Task: estimate the rev-vdW-DF2 result for Mo1 Se4 Sn1 Te4 W2 (Cm) (under biaxial strain of +2% in the (100) plane, other dimensions fixed).
Answer: computed energy band gap 0.00 eV

Task: estimate the PBEsol result for Cd2SSe (Pm) (-0.5% uniaxial strain along [100]).
Answer: volume per atom 26.4 Å3/atom

Q: What does PET-MAD-S 1.6+D3(BJ) (machine-learned potential) give for ordered In0.5Al0.5N (Cm)?
A: The ΔE_f is -0.85 eV/atom.

Q: What does SCAN give for Cu2 K1 Nb1 Se4 (Ama2) (P = 1 GPa) (remark: doubtful)?
A: The directional harmonic mean hole mass ⟨1/m_h*⟩⁻¹ is 1.029 m_e.

Q: What does MACE-MPA-0+D3(BJ) (machine-learned potential) give for S3 Se3 Sn2 Ti1 (P3m1)?
A: The lowest zone-centre optic mode frequency (negative when imaginary) is 22.14 cm-1.

Task: estimate the PBE result for Cu1 O4 Rh2 (Fd-3m) (P = 9 GPa).
Answer: computed energy band gap 0.00 eV

Task: estimate the PBEsol result for ordered In0.5Al0.5P (P3m1) (remark: without LO-TO splitting).
Answer: highest Γ-point phonon frequency 411 cm-1

Task: estimate the GFN1-xTB (tight binding) result for C1 Ge3 Si8 (Cm) (remark: without LO-TO splitting).
Answer: highest Γ-point phonon frequency 552 cm-1

Task: estimate the HSE03 result for Co2 P2 Ti1 Zr1 (P-4m2).
Answer: computed smallest direct gap 1.782 eV

Q: What does LDA give for Cr4AlN3 (P63/mmc)?
A: The net magnetic moment μ is 0.63 μB/atom.

Q: What does PET-MAD-S 1.6 (machine-learned potential) give for tin nitride (I-43d)?
A: The lowest zone-centre optic mode frequency (negative when imaginary) is 79.78 cm-1.

Q: What does PBE give for Nb1 O5 Ta1 (P2/m) ((001)-plane biaxial strain: +1.5%)?
A: The E_strained − E_unstrained is 0.977 meV per atom and the mean in-plane stress σ_∥ (positive = tensile) is 0.801 GPa.

Q: What does PBEsol give for Li4 O4 Sn1 (I4/m)?
A: The conduction-band effective mass is 0.57 m_e.

Q: What does PBE0@PBE give for Pt1 S2 Se2 Sn1 (P3m1) (sheared by +3.38% between the [11-20] and [0001] axes) (remark: doubtful)?
A: The computed smallest direct gap is 2.445 eV.

Q: What does HSE06 give for Fe3 Ru1 Si4 (R3) ((0001)-plane biaxial strain: +0.5%) (remark: doubtful: the step to a band edge, which was taken from another method's bands, may not hold here)?
A: The computed smallest direct gap is 1.276 eV.

Q: What does PBE give for Si4 Ta1 Ti2 V1 (Pmmm) (uniaxial strain ε = -1.2% along [100])?
A: The electronic density of states near the Fermi level (within about 0.2 eV) is 0.574 states/eV per atom.

Task: estimate the rev-vdW-DF2 result for GeY2Sb2Te7 (P3m1).
Answer: volume per atom 32.0 Å3/atom

Q: What does PW91 give for diiron phosphide (Fm-3m)?
A: The net magnetic moment μ is 0.67 μB/atom.
When Fe2P (hexagonal Fe2P type, P-62m) is measured, the saturation moment per atom is 0.9567 μB (magnetisation).

Task: estimate the PET-MAD-S 1.6 (machine-learned potential) result for B2 NbRu (Pm-3m) (remark: without LO-TO splitting).
Answer: highest Γ-point phonon frequency 177 cm-1

Q: What does SevenNet-0 (machine-learned potential) give for Pb3HfNb2O9 (Cmmm) (at 6 GPa)?
A: The volume per atom is 13.6 Å3/atom.

Q: What does PBEsol give for KIrMnAs2 (I-4m2)?
A: The ΔE_f is -0.37 eV/atom.

Q: What does PBE give for marcasite iron disulfide ((001)-plane biaxial strain: -1%) (remark: doubtful)?
A: The directional harmonic mean hole mass ⟨1/m_h*⟩⁻¹ is 0.866 m_e.

Task: estimate the PBE result for Al7 Cu1 (C2/m) (P = 6 GPa).
Answer: computed energy band gap 0.00 eV

Task: estimate the PBEsol result for As2 In3 Sb1 (P3m1).
Answer: ΔE_f -0.14 eV/atom

Task: estimate the PBE result for Ga1 In2 N4 Sc1 (Cmmm) (uniaxial strain ε = +0.75% along [001]).
Answer: a 6.432 Å, length of lattice vector b 12.88 Å, cell length c 4.630 Å, crystal density 6.935 g/cm^3, avg. NN distance r_NN 2.227 Å and shortest center-to-vertex distance in the N coordination polyhedron 2.144 Å

Q: What does PBE give for F1 Pb2 Sb1 (P4/mmm) (in the Ba2SbF lattice)?
A: The electronic density of states near the Fermi level (within about 0.2 eV) is 0.302 states/eV per atom and the average electron speed at the Fermi level is 4.022 10⁵ m/s.

Task: estimate the PBEsol result for barium nickel fluoride (Cmc2_1) (uniaxial strain ε = -0.75% along [100]) (remark: doubtful).
Answer: directional harmonic mean hole mass ⟨1/m_h*⟩⁻¹ 9.045 m_e

Q: What does PET-OMat-S (machine-learned potential) give for Al1 Fe2 La3 O9 (Cmmm)?
A: The volume per atom is 11.9 Å3/atom.

Task: estimate the HSE06@PBE result for a sheet of platinum dioxide (ε_biax = -1.6% in plane).
Answer: computed smallest direct gap 3.835 eV

Q: What does PBEsol give for a sheet of S6 Ti1 Zr2 (+1.2% in-plane uniaxial strain perpendicular to the shortest lattice vector)?
A: The a is 3.547 Å, the length of lattice vector b is 18.65 Å, the avg. NN distance r_NN is 2.478 Å, the separation of the outermost nuclei along the surface normal is 2.939 Å, the shortest center-to-vertex distance in the S coordination polyhedron is 2.426 Å and the maximum distance from S to its first-shell neighbors is 2.578 Å.

Task: estimate the CHGNet 0.3.0 (machine-learned potential) result for NbP (I41md).
Answer: polycrystalline shear modulus in the Voigt-Reuss-Hill approximation 36.72 GPa, Young's modulus (Voigt–Reuss–Hill average) 102.3 GPa, elastic stiffness c11 214.7 GPa, elastic stiffness c12 134.9 GPa, elastic stiffness c13 137.4 GPa and elastic stiffness c33 189.5 GPa
Experiment gives it a C11 of 350 GPa (tetragonal non-centrosymmetric, single crystal, 77 K, ultrasound pulse-echo) and a C33 of 280 GPa (tetragonal, 1.8 K, ultrasound pulse-echo with density).

Q: What does GW (G0W0 from PBE) give for thallium chloride (Pm-3m)?
A: The computed energy band gap is 3.42 eV.
Experimentally, it has a band gap of 3.2 eV (cubic).